First-principles data

Within r²SCAN+rVV10, CaGd2ThAs4 (No. 10) (remark: the magnetic order is undecided) is found to have a maximum magnetic moment on an individual atom of 7.03 μB, a Js of 0.78 T, an absolute value of the spin polarization at EF of 75 % and an energetic preference for ferromagnetism over the lowest-lying alternative ordering of 1 meV per magnetic atom. Mn3Fe (Pmmm) was studied in r²SCAN, where its maximum magnetic moment on an individual atom equals 3.63 μB, its Js equals 1.22 T and its absolute value of the spin polarization at EF equals 34 %. Within r²SCAN+U, CsFeO2 (No. 122) is found to have a maximum magnetic moment on an individual atom of 3.67 μB, a Js of 0.00 T and an energetic preference for ferromagnetism over the lowest-lying alternative ordering of -343.7 meV per magnetic atom. Experimentally, CsFeO2 (Pbca) has an ordered moment of 3.9 μB (for Fe, neutron powder diffraction). Within r²SCAN+U, Sr4V4O11 (No. 6) is found to have a maximum magnetic moment on an individual atom of 1.34 μB, a Js of 0.30 T and an energetic preference for ferromagnetism over the lowest-lying alternative ordering of 1 meV per magnetic atom.